First-principles data

formula  space group  system  observed  functional  mean atomic volume [Å3/atom]
CsRbZnSe  F-43m  -  -  PBEsol  35
CdO  Fm-3m  -2.25% biaxial strain in the (110) plane  unstrained CdO (Fm-3m): volume = 12.95 Å³/atom (diffraction)  rev-vdW-DF2  13
PNO$_2$F$_6$  Cmmm, orthorhombic  pressurized to 2 GPa  -  SevenNet-0+D3(BJ) (machine-learned potential)  11
Mn$_4$Rh$_4$Bi$_3$Sb  P$\bar{4}$3m, cubic  -  -  SevenNet-l3i5 (machine-learned potential)  20
CsKLi$_2$ZrS$_4$  P2, monoclinic  -  -  PET-OMAD-S (machine-learned potential)  27
CrAu$_4$  C2/m, monoclinic  -  -  r2SCAN  17
Hf4NbMoC6  C2/m  -  -  HISS  12
CsKPtC2  P3m1  -  -  HSE06  27